With PBEsol, we obtain for hexagonal MnFeAs (P-62m) a net magnetic moment of 1.40 μB per atom.

Calculations on rhombohedral ordered CoGe0.25Si0.75 (R3) (biaxial ε∥ = +3%, (0001) plane) with PET-OMAD-S (machine-learned potential) yield a volume of 11.3 Å³ per atom.

With PBEsol, we obtain for Ba2ZrTiO6 (P4/mmm) a hole mass (harmonic mean over directions) of 1.219 m_e.

With PBE0@PBE, we obtain for orthorhombic strontium hafnium oxide (Pnma) a calculated band gap of 6.79 eV. As measured, SrHfO3 (Pnma) has a band gap of 6.1 eV (film, spectroscopic ellipsometry).

Calculations on tetragonal MgO (magnesium monoxide) (P4_2/mnm) (+1% strain applied along the [001] axis) with PBEsol yield a mean transverse strain of -0.453 %.

With vdW-DF, we obtain for tetragonal HfSnS4 (P-4m2) (remark: without LO-TO splitting) a highest zone-center phonon frequency of 354 cm⁻¹.

Calculations on monoclinic Cs2Ge2Br3I3 (Cm) (biaxial ε∥ = -3.6%, (001) plane) with PBEsol yield a volume of 35.3 Å³ per atom.

With PBEsol, we obtain for GaAl4P5 (R3m) (+2% biaxial strain in the (0001) plane) a hole mass (harmonic mean over directions) of 0.311 m_e, an energy relative to the unstrained cell of 9.177 meV/atom and a mean in-plane stress, positive in tension of 3.559 GPa.

With PET-OMat-S (machine-learned potential), we obtain for trigonal AuPdSn2 (P3m1) a shear modulus (Hill average) of 14.62 GPa, a Young's modulus (Hill average) of 41.29 GPa, an elastic constant C11 of 85.98 GPa, an elastic constant C12 of 75.22 GPa, an elastic constant C13 of 67.33 GPa and an elastic constant C33 of 124.1 GPa.

Calculations on SbTiO3 (R3m) with MACE-MPA-0 (machine-learned potential) yield a formation energy of -2.14 eV per atom.

Calculations on orthorhombic In2GaAs3 (Imm2) (applied [001]–[100] shear of +2.25%) with AM05 yield an energy relative to the unstrained cell of 1.649 meV/atom and a shear stress of 0.896 GPa.

Calculations on rhombohedral ZrBr (zirconium(I) bromide) (R-3m) (under biaxial strain of +2.4% in the (0001) plane, other dimensions fixed) with r²SCAN+rVV10 (remark: doubtful) yield a density of states within about 0.2 eV of the Fermi level of 0.150 states/eV per atom.

With r2SCAN, we obtain for tetragonal Pb4SnSe5 (I4/mmm) (biaxial ε∥ = +1.6%, (001) plane) a calculated smallest direct gap of 0.391 eV.

Calculations on trigonal YInGa2O6 (P-3m1) (biaxial ε∥ = -3%, (0001) plane) with PBEsol yield a lattice constant a of 3.313 Å, a lattice constant c of 12.20 Å, a density of 6.292 g/cm³, a mean distance to the nearest neighbour of 1.989 Å, a shortest distance from Ga to its first shell of neighbours of 1.913 Å and a longest distance from Ga to its first shell of neighbours of 1.966 Å.

With PBEsol+D3(BJ), we obtain for orthorhombic BPS4 (boron thiophosphate) (I222) (remark: doubtful: it relaxed to a cell whose proportions differ from the given one's by over 8%; without LO-TO splitting) a highest zone-center phonon frequency of 737 cm⁻¹.

Calculations on rhombohedral Hf3Si3N8 (R3) (+1.5% strain applied along the [0001] axis) with PBE yield a mean electron effective mass of 0.91 electron masses.